| crystal | space group | case | observed | theory | remark | result |
|---|---|---|---|---|---|---|
| orthorhombic CaRu$_2$B$_2$ | #70 | without spin polarization | - | DFT-r2SCAN | - | V/N 14.5 Å3/atom |
| Ce2Rh4Pt2B | P4/mmm | (102) surface | - | DFT-r2SCAN | - | E$_{surf}$ 1.83 J m-2 |
| monoclinic CsSe$_4$ | #14 | - | CsSe4 (Pbcm): volume 33.06 Å³/atom (diffraction) | r²SCAN+rVV10 | - | V/N 31.3 Å3/atom |
| rhombohedral Lu$_3$AlO$_6$ | #148 | - | - | DFT-HSE06 | - | calculated energy band gap 6.13 eV |
| hexagonal LuAuIn | #189 | - | - | DFT-r2SCAN | - | V/N 21.8 Å3/atom |
| monoclinic Y$_2$Ir$_2$Ge | #15 | - | - | DFT (LDA) | - | spin-fluctuation repulsion μ$_s$ 0.12 |
| Pd4CuHg3 | P4/mmm | - | - | DFT-r2SCAN | - | net spin moment 0.00 μB per atom |
| orthorhombic Th$_4$NiGe$_8$(102) surface | #25 | without spin polarization | - | DFT-r2SCAN | - | E$_{surf}$ 1.04 J m-2 |
| orthorhombic Cu$_2$MgO$_3$ | #59 | - | - | r²SCAN+U+rVV10 | - | formation energy -1.55 eV atom⁻¹ |
| chalcopyrite ZnSiAs2 | I-42d | - | formation enthalpy -92.9 kJ/mol | r²SCAN+rVV10 | - | formation energy -0.27 eV atom⁻¹ |
| orthorhombic LiV$_2$O$_5$ | #31 | - | - | r²SCAN+U | - | largest local moment 0.64 Bohr magnetons; saturation magnetic polarisation J$_s$ 0.00 T; energy change from FM to the most stable non-FM ordering -16 meV per magnetic atom |
| hexagonal LaCrGe$_3$ | #194 | - | saturation moment per atom 0.25 μB (hexagonal) | DFT-r2SCAN | - | net spin moment 0.00 μB per atom |
| orthorhombic BaSi2 | Pnma | - | density 3.68 g/cm³ (orthorhombic BaSi2 type) | r²SCAN+rVV10 | - | crystallographic density D$_x$ 3.70 g/cm³; E$_{hull}$ (compound itself excluded from the hull) -20 meV per atom; cohesive energy of the solid 4.42 eV atom⁻¹ |
| tetragonal CsBa$_2$Al$_2$F$_{11}$ | #139 | - | - | DFT-HSE06 | - | calculated E$_g$ (direct) 9.60 eV; calculated band gap with SOC 9.45 eV |
| Ag2I3Br | P-1 | (111) surface | - | r²SCAN+rVV10 | - | E$_{surf}$ 0.26 J m-2 |
| rhombohedral CsMgH$_3$ | #166 | - | - | DFT-r2SCAN | - | crystallographic density D$_x$ 3.20 g/cm³; E$_{hull}$ (compound itself excluded from the hull) -1 meV per atom; cohesive energy of the solid 2.21 eV atom⁻¹ |
| FeCoB | Ima2 | (112) surface | - | DFT-r2SCAN | - | E$_{surf}$ 2.60 J m-2 |
| tetragonal CdInAlTe$_4$ | #82 | - | - | DFT-r2SCAN | - | V/N 34.5 Å3/atom |
| trigonal Na$_4$Mg(SCN)$_6$ | #163 | - | - | DFT-r2SCAN | - | crystallographic density D$_x$ 1.74 g/cm³; E$_{hull}$ (compound itself excluded from the hull) 93 meV per atom; cohesive energy of the solid 4.68 eV atom⁻¹ |
| hexagonal Zr$_6$FeGa$_2$ | #189 | - | - | r²SCAN+DMFT at 600 K with a fixed double counting, paramagnetic | - | PM-state E$_{gap}$ (DMFT) 0.0 eV; mass renormalisation factor within DMFT 1.03 |
| trigonal Pd$_3$Au$_2$Bi(10-13) surface | #164 | - | - | DFT-r2SCAN | - | E$_{surf}$ 1.02 J m-2 |
| delta-AuSn | P63/mmc | (10-11) surface | - | DFT-r2SCAN | - | electron work function 4.52 eV |
| tetragonal dimagnesium cobalt pentahydride | - | - | - | DFT-r2SCAN | - | V/N 8.0 Å3/atom |
| tetragonal Cs$_2$VP$_4$O$_{13}$ | #107 | - | - | r²SCAN+U | the magnetic order is undecided | net spin moment 0.05 μB per atom |